{"compound": "cristobalite-type germanium(IV) oxide (001)", "space_group": "P41212", "system": "slab thickness = 7.2 Å", "method": "PBEsol", "computed lowest direct band-gap energy E_dir [eV]": 2.189, "lab value": "bulk GeO2 (rutile, P42/mnm): band gap 4.68 eV (10 K, optical absorption)"}
{"compound": "RuTeTi (110)", "space_group": "F-43m", "system": "slab thickness = 6.4 Å", "method": "PBEsol", "remark": "doubtful: the gap is so narrow that the bands may be crossed or inverted", "computed lowest direct band-gap energy E_dir [eV]": 0.095}
{"compound": "BiSbSnTe4", "space_group": "R3m", "system": "ultrathin sheet, 2-layer stack", "method": "HSE06", "computed lowest direct band-gap energy E_dir [eV]": 0.686}
{"compound": "TiO2", "space_group": "P6222", "system": "(11-20) surface, 6.7 Å film", "method": "HSE06", "computed lowest direct band-gap energy E_dir [eV]": 4.259, "lab value": "bulk TiO2 (anatase, I41/amd): smallest direct gap 3.5 eV"}
{"compound": "Pb2SSe", "space_group": "P3m1", "method": "HSE06", "computed lowest direct band-gap energy E_dir [eV]": 0.427, "lab value": "PbS0.5Se0.5 (alloy, Fm-3m): band gap 0.33 eV (300 K)"}
{"compound": "HgCd2S2Se", "space_group": "P3m1", "method": "PBE", "remark": "doubtful: the gap is so narrow that the bands may be crossed or inverted", "computed lowest direct band-gap energy E_dir [eV]": 0.025}
{"compound": "PbSe2Zn", "space_group": "R3m", "method": "MS2", "computed lowest direct band-gap energy E_dir [eV]": 0.825}
{"compound": "alpha-CsHF2", "space_group": "I4/mcm", "system": "(100) surface, 12.2 Å film", "method": "HSE06@PBE", "computed lowest direct band-gap energy E_dir [eV]": 8.423}
{"compound": "BiSbTe3", "space_group": "P2/m", "method": "PBE+D3(BJ)", "remark": "doubtful: the gap is so narrow that the bands may be crossed or inverted", "computed lowest direct band-gap energy E_dir [eV]": 0.058}
{"compound": "O4PaY (110)", "space_group": "I41/amd", "system": "slab thickness = 7.5 Å", "method": "r2SCAN", "computed lowest direct band-gap energy E_dir [eV]": 3.418}
{"compound": "BrKO3", "system": "(11-20) surface slab, with a thickness of about 12 Å", "method": "PBE0@PBE", "computed lowest direct band-gap energy E_dir [eV]": 6.299}
{"compound": "diantimony trisulfide (Sb2S3)", "space_group": "C2/m", "system": "ultrathin sheet, 2-layer stack", "method": "PBE+D3(BJ)", "computed lowest direct band-gap energy E_dir [eV]": 1.057, "lab value": "bulk Sb2S3 (Pnma): smallest direct gap 1.72 eV (single crystal, direct, optical absorption)"}
{"compound": "CdSnO3", "space_group": "Pnma", "system": "(001) surface, 5.5 Å film", "method": "PBE", "computed lowest direct band-gap energy E_dir [eV]": 1.025, "lab value": "bulk CdSnO3 (Pnma): band gap 3.0 eV (powder)"}
{"compound": "HfO3Pd (11-20)", "space_group": "R-3", "system": "slab thickness = 8.2 Å", "method": "PBEsol", "remark": "doubtful: the cells may differ in a second way, such as a distortion that only some of them made, so their differences needn't come from the stated change", "computed lowest direct band-gap energy E_dir [eV]": 0.505}
{"compound": "Ge5Si (100)", "space_group": "Imm2", "system": "8.1 Å thick hydrogen-passivated film", "method": "PBE", "computed lowest direct band-gap energy E_dir [eV]": 1.226}
{"compound": "aluminum orthotantalate (AlTaO4)", "space_group": "C2/m", "system": "(001)-oriented surface, slab thickness = 12.3 Å", "method": "HSE06@PBE", "computed lowest direct band-gap energy E_dir [eV]": 5.961}